Simulation summary

intermetallic YCuNi4 (Cmmm, No. 65)
functional: MACE-MPA-0 (machine-learned potential)
formation energy from the elements: -0.30 eV atom⁻¹

CuF2 (P42/mnm)
functional: PBEsol
cell volume per atom: 11.2 Å³ per atom
experiment: CuF2 (P21/c): volume = 11.45 Å³/atom (diffraction)

CdZn3O4 (cadmium zinc oxide) (Pm, No. 6), +3% biaxial strain parallel to (001)
functional: r²SCAN
electron effective mass: 0.13 m_e

InAlO3 (indium aluminum oxide) (P63/mmc, No. 194), cell parameters taken from InGaO3
functional: PBEsol
bulk elastic modulus: 153 GPa

Nb2B (niobium boride) (P-3m1, No. 164)
functional: r²SCAN
density of states N(E) averaged over approximately E_F ± 0.2 eV: 0.608 states/eV per atom
mean Fermi speed: 4.211 10⁵ m/s

HfTi2NbN4 (hafnium titanium niobium nitride) (P4mm, No. 99)
functional: PET-MAD-S 1.6 (machine-learned potential)
elastic stiffness constant C44: 72.25 GPa

ZrNbC2 (zirconium niobium carbide) (R-3m, No. 166), uniaxially strained by +0.75% along [0001]
functional: PBE
cell volume per atom: 12.1 Å³ per atom

Li4AgCl5 (lithium silver chloride) (Immm, No. 71)
functional: PW91
electron effective mass: 0.56 m_e

Ag3Zn3Ge2 (silver zinc germanide) (Pmm2, No. 25)
functional: PBE
density of states N(E) averaged over approximately E_F ± 0.2 eV: 0.348 states/eV per atom

wurtzite magnesium telluride (P63mc, No. 186)
functional: PBEsol
bulk elastic modulus: 36 GPa

Mg4ReN4 (magnesium rhenium nitride) (P-43m, No. 215), +3% biaxial strain parallel to (001)
functional: PBEsol
cell volume per atom: 13.0 Å³ per atom

GaPS2Te2 (C2)
functional: PBE+D3(BJ)
formation energy from the elements: -0.16 eV atom⁻¹